Simulation summary

Compound; Space group; System; Method; Remark; Result; measured
AuFe4Zr; F-43m, no. 216; -; MACE-MPA-0 (machine-learned potential); -; volume 14 Å³ per atom; -
NbMoSi; Fmmm; -; DFT-r2SCAN; -; resistivity at 300 K 48 μΩ cm; -
antifluorite K2S; -; -; DFT-PBEsol; -; volume 33 Å³ per atom; volume 33.65 Å³/atom (diffraction)
GaN; R3m, no. 160; -; r2SCAN+D3(BJ); -; formation energy -0.7 eV per atom; GaN (P63mc): formation enthalpy -160 kJ/mol, or -0.81 eV/atom (298 K, thermochemical tables)
CaLaNi2Si4; Amm2; at 6 GPa; OFR2; -; density of states within about 0.2 eV of the Fermi level 0.404 states/eV per atom; -
KLiMgS2; I-4m2; -; DFT (LDA); -; formation energy -1.5 eV per atom; -
IrHf3Zr2; R-3m, no. 166; -; DFT-PBEsol; -; "elastic constant C33 256.3 GPa; elastic constant C44 62.71 GPa; Poisson's ratio (Hill average) 0.306; longitudinal speed of sound in a polycrystal 4.194 km/s; transverse speed of sound in a polycrystal 2.219 km/s; elastic Debye temperature 269.2 K"; -
CdSn2Pb2Te5; P3m1, no. 156; -; DFT-PBEsol; without LO-TO splitting; highest zone-center phonon frequency 165 cm⁻¹; -